{"compound": "ordered Mg0.5Zn0.5Te", "space_group": "P3m1, No. 156", "method": "DFT-PBEsol", "volume per atom [A^3/atom]": 30.6}
{"compound": "ordered Sc0.5Al0.5N", "space_group": "P4/mmm, No. 123", "system": "-2% biaxial strain parallel to (001)", "method": "WC", "volume per atom [A^3/atom]": 9.7}
{"compound": "ZrGe3O8", "space_group": "Cmmm, No. 65", "method": "rigid-ion Morse (force field)", "volume per atom [A^3/atom]": 10.2}
{"compound": "thallium bismuth selenide", "space_group": "R-3m, No. 166", "system": "at a pressure of 1.5 GPa", "method": "DFT-r2SCAN", "volume per atom [A^3/atom]": 29.1}
{"compound": "scandium fluoride", "space_group": "Fm-3m, No. 225", "method": "DFT-PBE", "volume per atom [A^3/atom]": 9.6, "lab value": "ScF3 (Pm-3m): volume 16.15 Å³/atom (300 K, diffraction)"}
{"compound": "Au3TlS2", "space_group": "C2/m, No. 12", "method": "DFT-PBE", "volume per atom [A^3/atom]": 27.1}
{"compound": "AgHf2", "space_group": "I4/mmm, No. 139", "method": "r2SCAN+rVV10", "volume per atom [A^3/atom]": 20.2}
{"compound": "Ga", "space_group": "I-43d", "method": "PET-OMAD-S (machine-learned potential)", "volume per atom [A^3/atom]": 17.7, "lab value": "Ga (Cmcm): volume 18.63 Å³/atom (220 K, diffraction)"}
{"compound": "ordered InGa0.5Al0.5O3", "space_group": "P-6m2, No. 187", "method": "PET-OMat-S (machine-learned potential)", "volume per atom [A^3/atom]": 11.6}
{"compound": "L12 Ni3Mn", "space_group": "Pm-3m, No. 221", "method": "PW91", "volume per atom [A^3/atom]": 11.3, "lab value": "volume 11.60 Å³/atom (diffraction)"}
{"compound": "SnZnO2", "space_group": "Imma, No. 74", "system": "at a pressure of 2 GPa", "method": "SevenNet-l3i5 (machine-learned potential)", "volume per atom [A^3/atom]": 16.9}
{"compound": "CsCl-type FeCo", "system": "-3% biaxial strain parallel to (001)", "method": "MACE-MPA-0 (machine-learned potential)", "volume per atom [A^3/atom]": 11.4, "lab value": "unstrained FeCo (Pm-3m): volume 11.66 Å³/atom (diffraction)"}
{"compound": "Mo2Nb3ZrC3", "space_group": "P3m1, No. 156", "method": "PET-OMat-S (machine-learned potential)", "volume per atom [A^3/atom]": 14.1}
{"compound": "TaDySrBaO6", "space_group": "F-43m, No. 216", "method": "SevenNet-0 (machine-learned potential)", "volume per atom [A^3/atom]": 15.3}
{"compound": "indium monotelluride", "space_group": "R3m, No. 160", "method": "PBE+D3(BJ)", "volume per atom [A^3/atom]": 35.2, "lab value": "InTe (Fm-3m): volume 29.22 Å³/atom (diffraction)"}
{"compound": "SnMoS4", "space_group": "P21/m", "method": "PBE+D3(BJ)", "volume per atom [A^3/atom]": 19.9}